{"formula": "Ta2Nb5V5", "sg": "P2/c", "case": "2/2 superlattice", "xc": "SOGGA", "volume [Å³ per atom]": 15.6}
{"formula": "TlKS", "sg": "Pnma", "xc": "r²SCAN", "electron effective mass [electron masses]": 0.59}
{"formula": "LaYZn2As2O2", "sg": "P4mm", "case": "1/1 superlattice", "xc": "GGA-PBEsol", "hole mass (harmonic mean over directions) [m_e]": 0.305, "median energy of the optical transitions [eV]": 3.865}
{"formula": "Zr8Co2IrPt", "sg": "P4212", "case": "2/2 superlattice", "xc": "PET-OMat-S (machine-learned potential)", "formation energy [eV per atom]": -0.50}
{"formula": "Pt2Pd2Ni2AlGa", "sg": "Pmmm", "case": "2 + 2 superlattice", "xc": "LDA", "density of states within about 0.4 eV of the Fermi level [states/eV per atom]": 0.915, "spin polarisation near the Fermi level [%]": -9.18, "largest spin moment on one atom [μB]": 0.179}
{"formula": "cubic LaAlO3", "sg": "Pm-3m", "xc": "rSCAN", "electron effective mass [electron masses]": 0.55}
{"formula": "YbPdPtPb", "sg": "P4/mmm", "case": "3 + 3 superlattice", "xc": "r²SCAN", "remark": "doubtful: two programs disagree under PBEsol", "density [g/cm³]": 14.34, "mean distance to the nearest neighbour [Å]": 2.912, "lattice constant a [Å]": 4.346, "lattice constant c [Å]": 25.07, "mean distance from Pd to its 12 nearest neighbours [Å]": 2.902}
{"formula": "Ru2BC", "sg": "P-6m2", "case": "1 + 1 superlattice", "xc": "TPSS", "density of states within about 0.4 eV of the Fermi level [states/eV per atom]": 0.358}
{"formula": "Zr6MnInBi", "sg": "P-6", "xc": "v2-sregTM", "density of states within about 0.4 eV of the Fermi level [states/eV per atom]": 1.079}
{"formula": "SrMgCu2", "sg": "P4/mmm", "xc": "HSE", "remark": "doubtful: it includes the strain energy of another functional's geometry", "formation energy [eV per atom]": 0.02}
{"formula": "D023 ZrAl3", "sg": "I4/mmm", "xc": "r²SCAN", "lattice constant a [Å]": 3.998, "lattice constant c [Å]": 17.22, "density [g/cm³]": 4.156, "mean distance to the nearest neighbour [Å]": 2.828, "mean distance from Zr to its 12 nearest neighbours [Å]": 2.902, "measured": "a = 4.006, c = 17.284 Å (diffraction), density 4.1 g/cm³ (tetragonal)"}
{"formula": "Y3PSb2", "sg": "I4/mmm", "xc": "MS1", "calculated band gap [eV]": 0.00}
{"formula": "ordered IrCoSi0.5Ge0.5", "sg": "P4mm", "case": "1/1 superlattice", "xc": "MS2", "remark": "doubtful: the cells may be in different spin or electronic states, so their differences needn't come from the stated change", "density of states within about 0.4 eV of the Fermi level [states/eV per atom]": 0.721}
{"formula": "CsAg2I2Br", "sg": "Cmcm", "xc": "GGA-PBEsol", "hole mass (harmonic mean over directions) [m_e]": 0.917}
{"formula": "CaSeO4", "sg": "I41/a", "xc": "GGA-PBEsol", "volume [Å³ per atom]": 12.3}
{"formula": "CoCuF4", "sg": "Cmmm", "case": "1/1 superlattice", "xc": "r²SCAN", "volume [Å³ per atom]": 11.3}